At the r²SCAN+rVV10 level, BiSi2Se6 (P-1) shows a density of 4.78 g/cm³, an energy above competing phases of 15 meV/atom and a cohesive energy of 3.60 eV/atom.
At the r2SCAN meta-GGA level, thorium beryllium carbide (ThBe2C2) (I4/mcm, No. 140) shows an energy of formation of -0.31 eV per atom.
At the r2SCAN meta-GGA level, NiPd2Zn intermetallic (P4/mmm, No. 123) shows an energy of formation of -0.29 eV per atom.
At the r²SCAN+rVV10 level, copper(I) sulfate (Cu2SO4) (Fddd, No. 70) shows a density of 4.36 g/cm³ and a cohesive energy of 4.25 eV/atom. In the lab, it shows a density of 3.605 g/cm³.
According to r2SCAN meta-GGA, U2Ir3Zn intermetallic (P63/mmc, No. 194) has a shear modulus of 54 GPa and a Young's modulus of 147 GPa.
According to r2SCAN meta-GGA, barium nickel ruthenium telluride (Ba2NiRuTe6) (P2, No. 3) (remark: the magnetic order is undecided) has a net moment of 0.01 μB per atom.
According to HSE06 hybrid DFT, SrBC2 (Pnma) has a calculated band gap of 1.24 eV.
According to r2SCAN meta-GGA, Ca3RhBi3 (P21/m) has a calculated band gap of 0.00 eV.
According to r2SCAN meta-GGA, SrCaSn intermetallic (Pnma, No. 62) has a net moment of 0.00 μB per atom.
At the r²SCAN+U level, the Fe4Si5O5(PO4)(P2O7)5(1-10) surface (P1, No. 1) shows a surface energy of 0.82 J/m².
According to r2SCAN meta-GGA, copper hafnium oxide (Cu4HfO4) (P-1, No. 2) has a net moment of 0.00 μB per atom.
At the r2SCAN meta-GGA level, barium magnesium antimonide (BaMg2Sb2) (P-3m1, No. 164) shows a volume of 32.6 Å³ per atom. Measurements on it find a volume of 31.92 Å³/atom (diffraction).